Calculated properties

[HSEsol] rhombohedral Ti₃Si₄C₇ in R3m: calculated width of the largest electronic gap close to EF = 1.488 eV, calculated energy gap between occupied and unoccupied states = 1.488 eV
[PBEsol+D3] tetragonal MgHg₄STe₄ in I4̄m2, (100) face, 4.5-Å-thick slab: IP = 5.30 eV
[DFT (PBEsol)] orthorhombic calcium diantimonide in Fddd, As atom occupying a Sb lattice site (As_Sb) (next to 4 Ca and 8 Sb), on 1 of 16 sublattice sites: unit-cell parameter a = 6.236 Å, b-axis lattice constant = 6.255 Å, unit-cell edge length c = 33.03 Å, ⟨d⟩ from the doped site to its 12 NNs = 3.379 Å, volume change per atom = -1.008 %
[DFT (PBEsol)] Sc2Pd2Pb in P4/mbm: density of states within about 0.4 eV of the Fermi energy = 0.519 states/eV per atom
[HSE06 hybrid DFT] orthorhombic Li₂LaSbO₄ in Imma: mean Sb NN distance = 1.920 Å
[DFT-LDA] SrCF in C2/m, (010) surface, 10.2 Å film: IP = 4.38 eV
[HSE06 hybrid DFT] tetragonal tristrontium aluminate in I4/mmm, (101) face, 3.7-Å-thick slab: CBM depth below vacuum = 1.83 eV
[r2SCAN meta-GGA] scheelite-type scandium orthovanadate in I4₁/a, neutral vanadium vacancy (Vac_V), 24-atom supercell: calculated width of the largest electronic gap close to EF = 1.369 eV, calculated energy gap between occupied and unoccupied states = 0.000 eV; vs lab value: undoped ScVO4 (I41/amd): optical gap 3.49 eV (77 K, lowest band of the luminescence excitation spectrum)
[BEEF-vdW] rhombohedral La-Rh-Ni-Ga compound LaRh₂NiGa₄ in R3̄m, (101̄0) face, 3.6-Å-thick slab: vacuum work function = 4.00 eV
[DFT (PBEsol)] lead manganese bromide (PbMn₂Br₆), I atom occupying a Br lattice site (I_Br) (next to 3 Mn) in a sheet, on 1 of 18 sublattice sites: CBM depth below vacuum = 4.29 eV
[r²SCAN+rVV10] Li2ScMnSe4 in P2/m, neutral Sc vacancy, 32-atom cell: density of states within about 0.4 eV of the Fermi energy = 0.376 states/eV per atom, DOS spin polarization near EF = 56.81 %, total spin magnetic moment of the cell = 13.13 μ_B, highest spin magnetic moment among all atomic sites = 3.812 μ_B
[DFT (PBEsol)] tetragonal Co-Pt-Ni compound CoPtNi₂ in P4/mmm: ΔEf = -0.05 eV per atom
[DFT (PBEsol)] full-Heusler TiFe₂Si: G_VRH = 158.6 GPa, Young's modulus (Voigt–Reuss–Hill average) = 393.0 GPa, elastic tensor component C11 = 478.1 GPa, elastic tensor component C12 = 137.2 GPa, elastic tensor component C44 = 151.2 GPa, ν_VRH = 0.239
[HSE06 hybrid DFT] cubic Li-Nb-Fe-Sn compound LiNbFeSn in F4̄3m, neutral Nb antisite on the Fe site (Nb_Fe), 32-atom supercell (remark: doubtful: the moment doesn't fit the electron count, so bands are partly filled on this k-mesh): calculated energy gap between occupied and unoccupied states = 0.000 eV, total spin magnetic moment of the cell = 4 μ_B, highest spin magnetic moment among all atomic sites = 2.374 μ_B
[DFT (PBEsol)] monoclinic Ba₆Ni₂S₇O in C2: atomic volume = 26.2 Å3/atom
[AM05] ScZrSe3 in P-6c2: density of states within about 0.4 eV of the Fermi energy = 0.322 states/eV per atom
[r2SCAN meta-GGA] monoclinic Cd₃ZnS₃Se in Cm, In atom occupying a Zn lattice site (In_Zn), on 1 of 4 sublattice sites: calculated width of the largest electronic gap close to EF = 1.163 eV, calculated energy gap between occupied and unoccupied states = 0.000 eV
[r²SCAN+rVV10] Sn2As2Te5 in P-3m1, P substituting for As, 12.5% P: unit-cell parameter a = 4.219 Å, unit-cell edge length c = 17.28 Å, ⟨d⟩ from the doped site to its 6 NNs = 2.900 Å, volume change per atom = -0.103 %
[HSE06 hybrid DFT] Sc4SiAsS2 in P2/m, neutral As-on-S antisite (site 2 of 2), 32-atom cell: density of states within about 0.4 eV of the Fermi energy = 0.188 states/eV per atom
[DFT (PBEsol)] tetragonal strontium silver gallium sulfide (SrAg₂GaS₄) in I4̄2m, (100) face, 10.1-Å-thick slab: vacuum work function = 5.97 eV
[DFT (PBEsol)] monoclinic sodium indium gallium iodide (NaIn₂GaI₄) in P2/m, neutral Ga vacancy (V_Ga), 32-atom supercell, elemental reference states: formation energy = 0.36 eV
[DFT-LDA] triclinic YSc₆Se₇S in P1, two solute atoms near each other (remark: doubtful: it includes the strain energy of another functional's geometry): pair interaction energy E_int (negative values indicate attraction) = 0.277 eV
[DFT-LDA] tetragonal Fe₆GeSi in P4/mmm: density of states within about 0.4 eV of the Fermi energy = 1.183 states/eV per atom, DOS spin polarization near EF = -47.45 %, highest spin magnetic moment among all atomic sites = 1.962 μ_B
[DFT (PBEsol)] Cr-Ru compound Cr₄Ru, (100) surface slab, ~10 Å thick ({210} of the parent cubic lattice): vacuum work function = 4.38 eV
[SevenNet-0 (machine-learned potential)] orthorhombic indium aluminum nitride (InAl₄N₅) in Imm2, neutral In antisite on the Al site (In_Al) (site 1 of 2), 50-atom supercell, elemental reference states: formation energy = 3.51 eV
[rev-vdW-DF2] monoclinic yttrium scandium indium nitride (YSc₄In₂N₇) in C2/m (remark: doubtful: it includes the strain energy of another functional's geometry): ΔEf = -1.47 eV per atom
[DFT (PBEsol)] BaIrPtGa2 in P4/nmm, neutral Ga vacancy (5-fold site), 30-atom cell: density of states within about 0.4 eV of the Fermi energy = 0.538 states/eV per atom
[HSE06 hybrid DFT] monoclinic Pt-Au-Cu compound Pt₃Au₂Cu₄ in C2/m, (100) face, 16.0-Å-thick slab (remark: doubtful: it includes the strain energy of another functional's geometry): γ_surf = 1.59 J/m²
[DFT (PBEsol)] tetragonal titanium tantalum nitride (Ti₅Ta₃N₄) in P4mm, Nb atom occupying a Ti lattice site (Nb_Ti) (site 1 of 5), on 1 of 20 sublattice sites: substitution energy = 0.26 eV
[HSE06 hybrid DFT] cubic Ta-Ru compound Ta₃Ru in Pm3̄n, Zr atom occupying a Ta lattice site (Zr_Ta), on 1 of 24 sublattice sites: substitution energy = 0.57 eV
[HISS] copper antimonide (Cu₅Sb), (010) surface slab, t ≈ 8 Å, outermost Sb atoms replaced with As (remark: doubtful): density of states within about 0.2 eV of the Fermi energy = 0.151 states/eV per atom
[MACE-MPA-0 (machine-learned potential)] orthorhombic ThNpO₂Se₂ in Imma: K0 = 100 GPa